Simulation summary

| formula | space group | case | theory | volume per atom [A^3/atom] | expt. |
|---|---|---|---|---|---|
| FeGaO4 | I41md | - | PBEsol | 9.4 | - |
| Sc$_5$BSn$_3$ | P6$_3$/mcm | - | r²SCAN | 21.1 | - |
| Mo$_3$Ti | R$\bar{3}$m | -3% (11$\bar{2}$0) biaxial strain | EAM (force field) | 15.4 | - |
| β-Sn | - | - | r²SCAN | 27.6 | volume = 27.05 Å³/atom (diffraction) |
| ScYN$_2$ | C2 | +2% (010) biaxial strain | PBEsol | 13.2 | - |
| La$_3$NOS$_2$ | C2/m | - | r²SCAN | 23.1 | - |
| 4H-SnS2 | P63mc | at 2 GPa | r2SCAN+D3(BJ) | 21.7 | - |
| SnMnAgTlI$_6$ | R3 | - | LDA | 33.0 | - |
| La2Ir3RhGe4 | P-4m2 | at 5 GPa | r²SCAN | 18.2 | - |
| Al8PAs3Sb4 | C2 | -1.5% uniaxial strain along [010] | r²SCAN | 25.5 | - |
| LaCoGe | P4/nmm | no spin | PBEsol | 19.8 | LaCoGe (P4/nmm): volume = 20.60 Å³/atom (diffraction) |
| Fe$_3$YPb$_2$O$_8$ | P4/mmm | - | r²SCAN | 12.7 | - |
| Ag$_2$Pt$_9$Cr | P4/mmm | AFM, alternating (001) planes | r²SCAN | 15.4 | - |
| C$_6$N$_6$O$_3$ | P2$_1$ | - | r2SCAN+D3(BJ) | 12.9 | - |
| AlGa$_3$N$_3$P | R3m | -1.5% (0001) biaxial strain | SevenNet-l3i5+D3(BJ) (machine-learned potential) | 12.6 | - |
| PuRh3 | Pm-3m | +1.2% biaxial strain in the (111) plane | r2SCAN+SOC | 15.9 | unstrained PuRh3 (Pm-3m): volume = 16.51 Å³/atom (diffraction) |
| GaAl5P4As2 | Cm | +1% biaxial strain in the (001) plane | GFN1-xTB (tight binding) | 21.9 | - |
| MoP$_2$ | Cmc2$_1$ | uniaxial strain ∥ [100]: +1.5% | PET-OMAD-S (machine-learned potential) | 14.5 | - |
| PtLuCd$_2$ | Cmcm | - | PBEsol | 20.6 | - |
| ordered SnS$_{0.25}$Se$_{0.75}$ | C2/m | - | r²SCAN | 26.6 | - |
| V8Ta | I4/mmm | +0.75% biaxial strain in the (001) plane | PBEsol | 13.7 | - |
| Sn$_6$CuPd | R$\bar{3}$ | - | PBEsol | 23.3 | - |
| ordered Hg$_{0.4}$Cd$_{0.6}$Se$_{0.6}$Te$_{0.4}$ | R3m | - | r²SCAN | 31.6 | - |
| Ag$_2$MgSiSe$_4$ | I$\bar{4}$2m | - | CAM-B3LYP | 25.6 | - |